Computed values

| formula | space group | case | functional | remark | result | measured |
|---|---|---|---|---|---|---|
| La2 O7 Si2 | P2_1/m, No. 11 | (001)-plane biaxial strain: +1.5%, cell clamped out of plane | r²SCAN | without LO-TO splitting | highest-frequency Γ mode without LO–TO splitting 1004 cm^-1 | - |
| Sn3Ge5 | P3m1 | -1% biaxial strain in the (0001) plane | GFN1-xTB (tight binding) | - | average volume per atom 27.1 Å3/atom | - |
| Nb1 Te4 W1 | P-6m2, No. 187 | - | rVV10 | - | lowest zone-center optical phonon frequency (negative if imaginary) 21.16 cm^-1 | - |
| rutile GeO2 | - | uniaxial strain ∥ [001]: -3.6% | GGA-PBE | - | ⟨ε_∞⟩ 4.208; directionally averaged long-wavelength refractive index 2.051 | unstrained GeO2 (P42/mnm): electronic permittivity = 4.4 (along c); unstrained GeO2 (crystalline, 6-coordinated Ge, P42/mnm): refractive index = 2.016 (at 589 nm, mean over crystal directions if anisotropic) |
| wurtzite ZnS | - | initially wurtzite | Stillinger-Weber (force field) | - | average volume per atom 19.7 Å3/atom | volume = 19.81 Å³/atom (diffraction) |
| B2 PtHf | - | - | GGA-PBE | - | density of electronic states g(E) within roughly 0.4 eV on either side of the Fermi level 0.831 states/eV per atom | - |
| Al3 As1 Bi1 Sb1 | P3m1, No. 156 | - | LDA | - | bulk modulus B 57 GPa | - |
| F10 Ni3 Pb2 | C2/m, No. 12 | - | PBE+U | - | maximum local spin moment 1.840 μ_B | - |
| Ge2MoCrTe6 | - | sheet, +2% biaxial strain in its plane | GGA-PBE | - | mean nearest-neighbour distance 2.644 Å; thickness t measured between outermost atomic centres 3.411 Å; shortest center-to-vertex distance in the Ge coordination polyhedron 2.417 Å; maximum first-shell Ge–neighbour separation r_max 2.657 Å | - |
| cubic perovskite CsPbCl3 | - | - | GW (G₀W₀@PBE) | - | computed lowest direct bandgap 3.195 eV | - |
| Al1 Ga3 In1 N5 | Cm, No. 8 | - | GGA-PBE | - | lattice parameter along the a axis 10.84 Å; cell length b 3.256 Å; c-axis length 8.006 Å; density 5.689 g/cc; mean nearest-neighbour distance 1.959 Å; cell angle beta (conventional cell) 119.5 deg | - |
| ordered Ta0.25Nb0.75Co2 | R3m, No. 160 | +1.5% equibiaxial strain in (0001) | CHGNet 0.3.0 (machine-learned potential) | - | average volume per atom 12.9 Å3/atom | - |
| Cu1 K1 O1 | I4/mmm, No. 139 | - | HSE | - | computed VBM–CBM gap 2.94 eV | - |
| Li5 O5 Ta1 | C2/m, No. 12 | uniaxial strain ∥ [100]: -0.8% | GGA-PBE | - | maximum first-shell Ta–neighbour separation r_max 2.016 Å; ⟨ε_⊥⟩ 0.134 % | - |
| Si3CO8 | C2 | -0.75% biaxial strain in the (001) plane | MACE-MPA-0 (machine-learned potential) | - | strain energy E_s 0.451 meV per atom; average in-plane stress (tensile positive) -0.790 GPa | - |
| rock-salt ScS | Fm-3m | +1% biaxial strain in the (001) plane | r²SCAN | - | average volume per atom 18.1 Å3/atom | unstrained ScS (Fm-3m): volume = 17.23 Å³/atom (diffraction) |